{"compound": "CSe2", "space_group": "P42/mnm", "method": "r²SCAN+D3(BJ)", "calculated minimum direct band gap [eV]": 2.500}
{"compound": "BaO2PbS2Zn2", "space_group": "P3m1", "method": "rev-vdW-DF2", "bulk modulus B [GPa]": 65}
{"compound": "Cs2CaSnO4", "space_group": "P-1", "system": "P-1 order", "method": "r2SCAN", "effective mass of electrons [m_0]": 0.38}
{"compound": "BiCa2O6Ta", "space_group": "Amm2", "method": "HSE06@PBE", "calculated band gap [eV]": 4.27}
{"compound": "SrTe3", "space_group": "P-421m", "system": "at 0.5 GPa", "method": "HSE06", "calculated band gap [eV]": 1.23}
{"compound": "Ca2CdPSb", "space_group": "Cmc21", "method": "HSE06", "calculated minimum direct band gap [eV]": 1.401}
{"compound": "C4GeTa2Ti", "space_group": "R3m", "method": "PBEsol", "calculated band gap [eV]": 0.00}
{"compound": "AlBN2", "space_group": "Pca21", "system": "(001) in-plane biaxial strain of -3%", "method": "r2SCAN", "effective mass of electrons [m_0]": 0.52}
{"compound": "Co4Ir", "space_group": "C2/m", "system": "ε_[100] = -1.6%, uniaxial", "method": "PBEsol+DMFT", "largest long-lived d-shell local moment in the paramagnetic state [μB]": 0.606, "largest equal-time local magnetic moment of any d shell [μB]": 1.579, "quasiparticle mass renormalization": 1.857}
{"compound": "MoNb2O8", "space_group": "Cmm2", "method": "PBEsol", "calculated band gap [eV]": 1.32}
{"compound": "Au6InSc8Sn", "space_group": "C2/m", "method": "BLYP", "D(E) averaged from about 0.4 eV below to about 0.4 eV above E_F [states/eV per atom]": 0.891}
{"compound": "WC", "space_group": "P63/mmc", "method": "MS1", "average volume per atom [Å^3/atom]": 10.4, "expt.": "WC (P-6m2): volume 10.32 Å³/atom (diffraction)"}
{"compound": "C2CuRb", "space_group": "P4/mmm", "method": "LDA", "remark": "doubtful: it includes the strain energy of another functional's geometry", "formation energy [eV atom⁻¹]": 0.45}
{"compound": "TiRuSi", "space_group": "Pnma", "system": "-1% uniaxial strain along [010]", "method": "r2SCAN", "remark": "doubtful: the average over energy may be far from the value at the Fermi level itself, and can even change the other way", "D(E) averaged from about 0.4 eV below to about 0.4 eV above E_F [states/eV per atom]": 0.463}
{"compound": "AgCu2Pt", "space_group": "P2/c", "system": "(001) in-plane biaxial strain of -1%", "method": "PET-MAD-S 1.6 (machine-learned potential)", "average volume per atom [Å^3/atom]": 13.9}
{"compound": "CoGa5LaNi", "space_group": "C2/m", "method": "HSE06", "remark": "doubtful: it includes the strain energy of another functional's geometry", "total-energy difference E − E(ordered Imm2) [meV/atom]": -3.680}
{"compound": "AlFeSi", "space_group": "I4mm", "method": "PET-OMat-S (machine-learned potential)", "softest optical mode frequency at q = 0 (negative if unstable) [cm-1]": 265.9}
{"compound": "Si", "space_group": "Pm-3n", "method": "HSE06", "calculated band gap [eV]": 0.00, "expt.": "Si (diamond-type): band gap 1.1 eV (indirect)"}
{"compound": "IrLa4O7", "space_group": "C2/m", "method": "BEEF-vdW", "remark": "doubtful: it includes the strain energy of another functional's geometry", "formation energy [eV atom⁻¹]": -2.98}
{"compound": "Br3PbRb", "space_group": "R-3c", "method": "PBEsol", "average volume per atom [Å^3/atom]": 38.2}
{"compound": "CaO3Ti", "space_group": "P4/mbm", "method": "r2SCAN", "formation energy [eV atom⁻¹]": -3.47, "expt.": "CaO3Ti (Pnma): formation enthalpy -1660.6 kJ/mol (298 K)"}
{"compound": "Pd6TiY", "space_group": "Pmm2", "system": "using the YTiAu6 cell parameters", "method": "r2SCAN", "D(E) averaged from about 0.2 eV below to about 0.2 eV above E_F [states/eV per atom]": 0.522}
{"compound": "Y5ScIr3Pd3", "space_group": "Imm2", "method": "MACE-MPA-0 (machine-learned potential)", "bulk modulus B [GPa]": 113}
{"compound": "CuGe2As3", "space_group": "Cc", "system": "at 1.5 GPa", "method": "PBEsol+D3", "calculated band gap [eV]": 0.00}
{"compound": "Co2FeNi", "space_group": "I-4m2", "method": "r2SCAN", "magnetic moment per atom [μB per atom]": 1.75}
{"compound": "O5Sc2Sr2", "space_group": "P4/mmm", "system": "(100) in-plane biaxial strain of -0.75%", "method": "rigid-ion Morse (force field)", "average volume per atom [Å^3/atom]": 14.7}
{"compound": "Cl6In2KY", "space_group": "R3", "method": "SCAN", "directional harmonic mean hole mass ⟨1/m_h*⟩⁻¹ [m_0]": 4.048}
{"compound": "CGaTaZr", "space_group": "P-3m1", "method": "LAK", "D(E) averaged from about 0.2 eV below to about 0.2 eV above E_F [states/eV per atom]": 0.287}
{"compound": "CI5NS2", "space_group": "P-1", "method": "PET-MAD-S 1.6+D3(BJ) (machine-learned potential)", "remark": "doubtful: it relaxed to a cell whose proportions differ from the given one's by over 8%; without LO-TO splitting", "highest optical phonon frequency at Γ [cm-1]": 1891}
{"compound": "Al5As4InP2", "space_group": "P3m1", "method": "HSE06", "calculated band gap [eV]": 1.45}
{"compound": "FeCo3Ni4", "space_group": "Immm", "system": "+1.6% biaxial strain in the (100) plane", "method": "MACE-MPA-0 (machine-learned potential)", "average volume per atom [Å^3/atom]": 11.2}
{"compound": "MgPt2Sc3", "space_group": "P4/mmm", "method": "PET-OMat-S (machine-learned potential)", "softest optical mode frequency at q = 0 (negative if unstable) [cm-1]": 62.11}